First-principles data

MnFeGe4 [I422], (100) in-plane biaxial strain of +2%, no out-of-plane cell relaxation by DFT-PBE => net magnetic moment μ 0.50 μB per atom
GaScO3 [R3c] by DFT-PBEsol => ΔHf -2.74 eV/atom
ZnSiN2 [P-6m2] by PET-OMAD-S (machine-learned potential) => elastic constant C44 134.6 GPa
half-Heusler ZrNiGe [F-43m] by MACE-MPA-0 (machine-learned potential) => shear modulus (VRH average) 72.25 GPa, Hill Young's modulus EH 187.4 GPa, elastic constant C11 238.9 GPa, elastic constant C12 110.9 GPa, elastic constant C44 78.35 GPa
layered α-lithium aluminate, -0.75% isotropic strain within the (0001) plane by PBE+D4 => mean atomic volume 7.9 A^3/atom; vs measured: unstrained LiAlO2 (P41212): volume = 10.52 Å³/atom (diffraction)
CdZnSn2O6 [R3], [11-20] axis strained uniaxially by -1% by HSE06@PBE => calculated Eg^dir 3.015 eV
TiSiC2 [R3m] by DFT-r2SCAN => lowest ω_opt(Γ) (< 0 if imaginary) 180.5 cm^-1, direction-averaged optical dielectric constant 11.58, n∞ (orientational average) 3.403
MgCd3Zn4O8 [P3m1], +1.5% isotropic strain within the (0001) plane by DFT-PBE => mean atomic volume 14.2 A^3/atom
SnPt2Se6 [P-3m1], -0.8% uniaxial strain along [1-100] by PBE+D3(BJ) => average Poisson strain 0.335 %
ordered Mg0.5Hg0.5O [P3m1] by DFT-PBE => shear modulus (VRH average) 22.76 GPa, Hill Young's modulus EH 62.99 GPa, elastic constant C11 112.0 GPa, elastic constant C12 66.01 GPa, elastic constant C13 72.35 GPa, elastic constant C33 198.9 GPa
ordered Ge2.5Si0.5N4 [Pm], ε = +2% along [001], all other strain components zero by HSE06@PBE => calculated Eg^dir 3.448 eV
InBP2 [R3m], +2% biaxial strain in the (0001) plane by PBE+D3 => mean atomic volume 18.7 A^3/atom